{"compound": "Ag6ZnIn", "space_group": "No. 123", "method": "DFT (PBE)", "cell volume per atom [Å³/atom]": 18.0}
{"compound": "wurtzite SiGe", "space_group": "P63mc", "system": "-1% uniaxial strain along [1-100]", "method": "DFT (PBE)", "cell volume per atom [Å³/atom]": 21.8}
{"compound": "chalcopyrite CuGaSe2", "system": "pressurized to 4 GPa", "method": "PBEsol+U", "cell volume per atom [Å³/atom]": 20.4, "measured": "CuGaSe2 (I-42d) at ambient pressure: volume = 21.76 Å³/atom (293 K, diffraction)"}
{"compound": "Al2NP", "space_group": "No. 166", "method": "BLYP", "cell volume per atom [Å³/atom]": 12.5}
{"compound": "KNiF3", "space_group": "No. 140", "method": "vdW-DF-C09", "remark": "not the ground state", "cell volume per atom [Å³/atom]": 12.7}
{"compound": "Cd3S2Se", "space_group": "No. 156", "system": "-1% uniaxial strain parallel to [0001]", "method": "DFT (PBEsol)", "cell volume per atom [Å³/atom]": 25.8}
{"compound": "tetrataenite (NiFe)", "method": "DFT-LDA", "cell volume per atom [Å³/atom]": 10.3, "measured": "volume = 11.49 Å³/atom (diffraction)"}
{"compound": "ordered ZnS0.5Se0.5", "space_group": "No. 156", "method": "PET-OMat-S+D3(BJ) (machine-learned potential)", "cell volume per atom [Å³/atom]": 21.0}
{"compound": "K2PtC2", "space_group": "No. 164", "system": "+2% isotropic strain within the (0001) plane", "method": "DFT (PBEsol)", "cell volume per atom [Å³/atom]": 24.4}
{"compound": "WMoC2", "space_group": "P63/mmc", "system": "+0.75% biaxial strain in the (0001) plane", "method": "PET-OMat-S (machine-learned potential)", "cell volume per atom [Å³/atom]": 10.7}
{"compound": "CoNi3Si8", "space_group": "No. 221", "system": "+0.75% isotropic strain within the (001) plane", "method": "DFT (PBEsol)", "cell volume per atom [Å³/atom]": 12.9}
{"compound": "α-Ti", "space_group": "No. 194", "system": "pressurized to 16 GPa", "method": "DFT (PBE)", "cell volume per atom [Å³/atom]": 15.5, "measured": "Ti (P63/mmc) at ambient pressure: volume = 17.66 Å³/atom (diffraction)"}
{"compound": "anatase (TiO2)", "system": "pressurized to 3 GPa", "method": "DFT (PBEsol)", "cell volume per atom [Å³/atom]": 11.2, "measured": "TiO2 (I41/amd) at ambient pressure: volume = 11.36 Å³/atom (diffraction)"}
{"compound": "WC-type MoN", "method": "rev-vdW-DF2", "cell volume per atom [Å³/atom]": 10.1, "measured": "MoN (P63mc): volume = 10.01 Å³/atom (diffraction)"}
{"compound": "α′-Ag3In", "method": "DFT (r2SCAN)", "cell volume per atom [Å³/atom]": 18.4, "measured": "volume = 17.79 Å³/atom (diffraction)"}
{"compound": "ordered W0.5Mo0.5", "space_group": "No. 65", "system": "-3% isotropic strain within the (100) plane", "method": "DFT (PBE)", "cell volume per atom [Å³/atom]": 15.4}
{"compound": "ordered Sn0.5Si0.5C", "space_group": "No. 115", "system": "+1% isotropic strain within the (100) plane", "method": "DFT (PBEsol)", "cell volume per atom [Å³/atom]": 13.1}
{"compound": "hexagonal LiO", "space_group": "P63/mmc", "system": "+0.75% biaxial strain in the (0001) plane", "method": "DFT (PBEsol)", "cell volume per atom [Å³/atom]": 8.1, "measured": "unstrained LiO (P63/mmc): volume = 8.47 Å³/atom (diffraction)"}
{"compound": "rock-salt HfC", "space_group": "No. 225", "system": "-2% uniaxial strain parallel to [001]", "method": "DFT (PBEsol)", "cell volume per atom [Å³/atom]": 12.1}
{"compound": "Mg2CdAsCl3", "space_group": "No. 123", "method": "PET-OMAD-S (machine-learned potential)", "cell volume per atom [Å³/atom]": 21.9}
{"compound": "InGaAlSb3", "space_group": "No. 156", "system": "+1% uniaxial strain parallel to [1-100]", "method": "DFT (PBEsol)", "cell volume per atom [Å³/atom]": 30.9}
{"compound": "kieserite-type H2CoSeO5", "system": "-3% isotropic strain within the (001) plane", "method": "DFT (PBE)", "cell volume per atom [Å³/atom]": 10.7}
{"compound": "Ti2Nb2Co5Ni", "space_group": "No. 123", "system": "-1.5% uniaxial strain parallel to [110]", "method": "SevenNet-0 (machine-learned potential)", "cell volume per atom [Å³/atom]": 13.2}
{"compound": "wurtzite ZnSe", "space_group": "No. 186", "system": "pressurized to 2 GPa", "method": "DFT (PBE)", "cell volume per atom [Å³/atom]": 22.8, "measured": "ZnSe (P63mc) at ambient pressure: volume = 22.39 Å³/atom (diffraction)"}